First-principles data

With PBE+D3(BJ), we obtain for Pt_i^{×} in moncheite (PtTe2) (27 atoms per supercell) a density of states within about 0.4 eV of the Fermi level of 0.432 states/eV per atom.
Calculations on a neutral Nb vacancy in NbO (Pm-3m) (24-atom cell, O-rich) with DFT (PBEsol) yield a defect formation energy of -2.35 eV.
Calculations on BaNiF4 (Cmc2_1) with DFT (PBEsol) yield an energy of formation of -2.79 eV per atom.
Calculations on Co2NiPt2CuAl6 (Pmm2) with DFT (PBEsol) yield an energy of formation of -0.67 eV per atom.
Calculations on P substituting for C (site 5 of 5) in SnSi4C5 (R3m) (1 in 15) with RPBE yield a theoretical gap between filled and empty levels of 0.000 eV.
With DFT (PBEsol), we obtain for ZnCuSi2O6 (Cm) a mean distance from Zn to its 4 nearest neighbours of 2.026 Å and a mean distance from Cu to its 4 nearest neighbours of 2.088 Å.
With rev-vdW-DF2, we obtain for a 2D form of alpha-GeS (2-layer stack) an electron affinity of 3.69 eV. In experiments on GeS (Pnma), the electron affinity is 4.11 eV (photoemission ionisation energy minus band gap).
Calculations on K4ICl3 (Pm-3m) with PBE+SOC yield a theoretical band gap of 4.40 eV.
With EAM (force field), we obtain for Co2PdPt3Ni2 (Amm2) a shear modulus (Hill average) of 60.70 GPa, a Young's modulus (Hill average) of 166.5 GPa, a highest zone-centre vibration of the computed cell of 253.8 cm⁻¹, an energy of mixing from CoPt2Ni and CoPd2Ni in the Cmmm structure of 4.644 meV/atom, a Poisson's ratio (Hill average) of 0.372 and a longitudinal speed of sound in a polycrystal of 4.448 km/s.
Calculations on N_i^{×} in cubic Laves phase SrIr2 (Sr-rich limit, 24-atom supercell) with PET-OMat-S (machine-learned potential) yield a defect formation energy of 0.28 eV.
With WC, we obtain for a (110) slab of VPtSi (around 8 Å in thickness, indices relative to the ordered structure's axes) a density of states within about 0.2 eV of the Fermi level of 0.852 states/eV per atom, a spin polarisation near the Fermi level of 24.98 % and a largest spin moment on one atom of 1.478 μB.
With PET-OMat-S (machine-learned potential), we obtain for La2MnFeSi2 (P-4m2) an energy of mixing from LaFeSi and LaMnSi in the P4/nmm structure of 17.61 meV/atom.